DFT results

lithium gallium selenide (LiGaSe2) (P-4m2, No. 115) by SevenNet-0 (machine-learned potential) -> lowest zone-center optical phonon frequency (negative if imaginary) 71.46 cm-1
Fe-Ni compound Fe3Ni5 (R-3m, No. 166), (0001) plane strained biaxially by +1.6% by PBEsol+DMFT -> maximum long-time d-shell magnetic moment in the paramagnetic phase 2.054 Bohr magnetons, largest instantaneous d-shell magnetic moment 2.492 Bohr magnetons
Sn2Cd2Se3Te (C2/m, No. 12) by HSEsol -> calculated band gap Eg 0.00 eV
LaVNO (P4/mmm, No. 123) by PET-OMat-S (machine-learned potential) -> G_VRH 64.45 GPa, polycrystalline Young's modulus (Hill) 165.6 GPa, highest phonon frequency at q = 0 for the cell used in the calculation 511.2 cm-1, Poisson's ratio from the Hill-averaged bulk and shear moduli 0.285, polycrystalline P-wave velocity 5.987 km s⁻¹, transverse elastic wave velocity in the polycrystal 3.283 km s⁻¹
calcium lanthanum rhodium oxide (CaLa2RhO6) (R-3, No. 148), (0001) plane strained biaxially by -0.75% by r²SCAN (remark: doubtful: the average over energy may be far from the value at the Fermi level itself, and can even change the other way) -> DOS within ~0.2 eV of EF 0.493 states/eV per atom
Au2Ag2Ga (P4/mbm), -3% uniaxial strain along [110], other dimensions held by MACE-MPA-0 (machine-learned potential) -> elastic strain energy 7.264 meV atom⁻¹, uniaxial stress (tension positive) -4.210 GPa
barium zinc silicide (BaZn2Si) (P63/mmc, No. 194) by r2SCAN+SOC -> DOS within ~0.2 eV of EF 0.509 states/eV per atom, ΔE (vs. R3m phase) 24.44 meV atom⁻¹
strontium arsenide (Sr3As2) (Immm, No. 71) by GGA-PBEsol -> ρ_calc 3.513 g cm⁻³, average nearest-neighbor distance ⟨dNN⟩ 3.083 Å, lattice parameter a 4.554 Å, lattice parameter b 5.973 Å, c-axis lattice parameter 14.35 Å, minimum distance from Sr to any other atom 3.073 Å
lithium metasilicate (Li2SiO3) (Cmc21, No. 36) by rigid-ion Morse (force field) -> cell volume per atom 10.0 Å3/atom; vs measured: volume = 9.84 Å³/atom (diffraction)
AlGeTe3 (P-31m) by HSE06+D3(BJ) -> calculated band gap Eg 1.65 eV
silver titanium telluride (Ag4TiTe4) (I-42m, No. 121) by r²SCAN -> harmonic average of the effective mass of holes over crystal directions 0.791 mₑ
barium iridium platinum oxide (BaIrPtO6) (P312, No. 149), (0001) plane strained biaxially by +1% by DFT-LDA (remark: doubtful) -> elastic strain energy 2.278 meV atom⁻¹, half-trace of the in-plane stress tensor (compression negative) 2.484 GPa
Sr2CaRuO6 (I4/m), -2.4% biaxial strain in the (001) plane by r²SCAN -> cell volume per atom 13.1 Å3/atom
Rb3CrH6 (Fm-3m) by N12 -> me* 0.83 mₑ
HgZn3Se4 (P-4m2) by GGA-PBEsol -> ΔEf -0.54 eV/atom
C4H4TlI3N2 (P-1, No. 2), under uniaxial strain of -1.5% in the [010] direction by PBE0+SOC -> calculated band gap Eg 3.37 eV
C24H56BiI9N4 (P-1, No. 2), under uniaxial strain of +3% in the [010] direction by HSE -> me* 5.88 mₑ
CdZrSi2O7 (C2, No. 5), -4.5% [100] uniaxial strain, lateral dimensions fixed by G0W0+BSE -> binding energy of the first direct exciton 0.639 eV, E_opt (first bright exciton) 6.104 eV, real part of the complex refractive index at 589 nm with excitonic effects 1.836
Rh-Sn compound RhSn2 (Pnma, No. 62) by BEEF-vdW (remark: doubtful: it includes the strain energy of another functional's geometry) -> ΔEf -0.25 eV/atom
Ba-Co-Ni-Ga compound Ba4CoNi3Ga8 (Cm, No. 8) by r²SCAN -> calculated band gap Eg 0.00 eV
barium bismuth sulfide (Ba4Bi2S) (I4/mmm, No. 139), P = 4.5 GPa by r²SCAN -> cell volume per atom 39.9 Å3/atom
Zr-In-Sn compound ZrInSn (Cmcm, No. 63) by r²SCAN -> lattice parameter a 4.171 Å, lattice parameter b 15.58 Å, c-axis lattice parameter 4.199 Å, ρ_calc 7.903 g cm⁻³, average nearest-neighbor distance ⟨dNN⟩ 2.972 Å
hafnium copper silicide (HfCuSi) (P63/mmc, No. 194) by SevenNet-0 (machine-learned potential) -> bulk modulus B0 136 GPa
YScGe2O7 (C2, No. 5) by r²SCAN -> calculated direct gap Eg,dir 4.736 eV
Li2AgAsSeS3 (Cm, No. 8) by r²SCAN -> calculated direct gap Eg,dir 1.885 eV
cesium rubidium bismuth oxide (CsRb2BiO4) (I-42m, No. 121) by HSE06+BSE -> binding energy of the first direct exciton 2.182 eV, E_opt (first bright exciton) 1.996 eV
Sc-Ta-Mn compound Sc2TaMn (Imm2, No. 44) by GGA-PBEsol -> transverse elastic wave velocity in the polycrystal 2.764 km s⁻¹, elastic Debye temperature θD 350.3 K
U-Rh-Ga compound U2Rh2Ga (P4/mbm, No. 127) by WC -> DOS within ~0.2 eV of EF 2.168 states/eV per atom, spin polarization around the Fermi energy 48.52 %, maximum atom-resolved spin moment 1.108 Bohr magnetons
HgSnSTe (P4/mmm, No. 123) by GGA-PBEsol -> ΔEf -0.14 eV/atom
C2N2O (Cmce, No. 64) by HSE06+D3 -> energy at which optical absorption first reaches 10 per micrometre 8.166 eV, reflectance R at λ = 589 nm 3.824 %, index of refraction at 589 nm 1.486, k at 589 nm 0.000, index of refraction at 193 nm 1.690, k at 193 nm 0.001
ScNi2 (Fd-3m), -2% uniaxial strain along [001] by r2SCAN-L -> DOS within ~0.2 eV of EF 0.715 states/eV per atom
beryllium copper gallium selenide (BeCuGaSe3) (Cm, No. 8), ordering with Cm symmetry, 57% of pairs unlike by GGA-PBEsol (remark: doubtful: it relaxed to a cell whose proportions differ from the given one's by over 8%) -> cell volume per atom 20.1 Å3/atom